Calculated properties

When ZnNi2O4 spinel (+2.4% equibiaxial strain in (111)) is calculated with PBE, the volume per atom is 10 A^3/atom.
We ran PBEsol on Ge7 Si6 Sn1 in R3, no. 146 (+0.8% equibiaxial strain in (0001)) and found that its volume per atom is 23 A^3/atom.
When Lu1 O6 Y3 in R3, no. 146 (+1.2% equibiaxial strain in (0001)) is calculated with PBE, the volume per atom is 15 A^3/atom.
We ran PBE on MgZn4O5 in Cm (-1.2% biaxial strain in the (100) plane) and found that its volume per atom is 12 A^3/atom.
When Mo2 S3 Se1 in P3m1, no. 156 is calculated with rev-vdW-DF2, the volume per atom is 18 A^3/atom.
We ran PBE on As1 P1 Zn3 in Cmme, no. 67 and found that its volume per atom is 20 A^3/atom.
We ran PBE on Ta3AlC2 MAX phase and found that its volume per atom is 13 A^3/atom. In experiments on Ta3AlC2 (P63/mmc), the volume is 13.18 Å³/atom (293 K, diffraction).
When Ge1 Si1 Ta1 Ti1 in Pm, no. 6 is calculated with LDA, the volume per atom is 15 A^3/atom.
When K2 Ni1 O2 in I4/mmm, no. 139 is calculated with PBEsol, the volume per atom is 19 A^3/atom. Experimentally, it has a volume of 20.06 Å³/atom (diffraction).
When Cd1 Hg5 Te6 in C2, no. 5 (+3% equibiaxial strain in (001)) is calculated with LDA, the volume per atom is 30 A^3/atom.
We ran SevenNet-0 (machine-learned potential) on Mo1 N2 Zr1 in P-6m2, no. 187 (+2% equibiaxial strain in (10-10)) and found that its volume per atom is 11 A^3/atom.
We ran SevenNet-l3i5 (machine-learned potential) on O2 Si1 in Fddd, no. 70 (+2.4% uniaxial strain parallel to [001]) and found that its volume per atom is 14 A^3/atom. When unstrained O2 Si1 (P3121) is measured, the volume is 12.58 Å³/atom (diffraction).
We ran r2SCAN+D3(BJ) on Cl4 Sn1 in P2/c, no. 13 and found that its volume per atom is 27 A^3/atom.
We ran r2SCAN on S in P3_221, no. 154 and found that its volume per atom is 27 A^3/atom. Experimentally, S (Fddd) has a volume of 25.78 Å³/atom (diffraction).
When LiLa4AuO8 in Cmmm (+3% uniaxial strain along [001]) is calculated with PET-OMat-S (machine-learned potential), the volume per atom is 15 A^3/atom. In experiments on unstrained LiLa4AuO8 (Cmmm), the volume is 14.80 Å³/atom (diffraction).
We ran PET-MAD-S 1.6 (machine-learned potential) on C4 Ta5 Ti3 in P3m1, no. 156 (-0.5% uniaxial strain parallel to [0001]) and found that its volume per atom is 13 A^3/atom.
When Cr1 N4 Nb3 in Imm2, no. 44 (P = 6 GPa) is calculated with PET-MAD-S 1.6 (machine-learned potential), the volume per atom is 10 A^3/atom.
When Hf1 Se6 Sn1 Zr1 in P3m1, no. 156 is calculated with PBE+D3(BJ), the volume per atom is 25 A^3/atom.
When Pd1 Pt1 Si1 in F-43m, no. 216 is calculated with PET-MAD-S 1.6 (machine-learned potential), the volume per atom is 15 A^3/atom.
We ran rev-vdW-DF2 on Ge4 S1 Se3 in Cm, no. 8 and found that its volume per atom is 23 A^3/atom.
We ran PBE on ferberite (FeWO4) in P2/c, no. 13 (ferromagnetic (001) sheets with alternating magnetization) and found that its volume per atom is 11 A^3/atom. As measured, FeWO4 (P2/c) has a volume of 11.26 Å³/atom (diffraction).
We ran PBEsol on Ag1 Cu2 Sn1 in Pmn2_1, no. 31 (-0.5% equibiaxial strain in (001)) and found that its volume per atom is 15 A^3/atom.
We ran PBE on Hg3 Se1 Te2 in P3m1, no. 156 and found that its volume per atom is 35 A^3/atom.
When Se2 Te3 Zn5 in R3m, no. 160 (+1% equibiaxial strain in (10-10)) is calculated with SevenNet-0+D3(BJ) (machine-learned potential), the volume per atom is 26 A^3/atom.
We ran PET-OMat-S (machine-learned potential) on O8 Si1 Zr3 in P2/m, no. 10 and found that its volume per atom is 12 A^3/atom.
We ran PBEsol on Al1 In4 Sb5 in R3m, no. 160 and found that its volume per atom is 34 A^3/atom.
When C4 Nb1 Ta2 Ti1 in P2/m, no. 10 (+1.6% uniaxial strain parallel to [010]) is calculated with PBE, the volume per atom is 11 A^3/atom.
When Al1 In1 N2 in P3m1, no. 156 (+1.6% equibiaxial strain in (0001)) is calculated with CHGNet 0.3.0+D3(BJ) (machine-learned potential), the volume per atom is 13 A^3/atom.
We ran SevenNet-l3i5 (machine-learned potential) on Hf1 Mo1 Si2 in Pmm2, no. 25 (remark: doubtful: it relaxed to a cell whose proportions differ from the given one's by over 8%) and found that its volume per atom is 16 A^3/atom.
We ran SevenNet-0 (machine-learned potential) on Al3 La2 O9 Y1 in Cmmm, no. 65 and found that its volume per atom is 11 A^3/atom.
We ran PET-MAD-S 1.6 (machine-learned potential) on Ba2 O6 Sn1 Ti1 in P4/mmm, no. 123 (+1% uniaxial strain parallel to [001]) and found that its volume per atom is 14 A^3/atom.
When As3 Cd4 Cu1 in P-6m2, no. 187 is calculated with PBEsol, the volume per atom is 21 A^3/atom.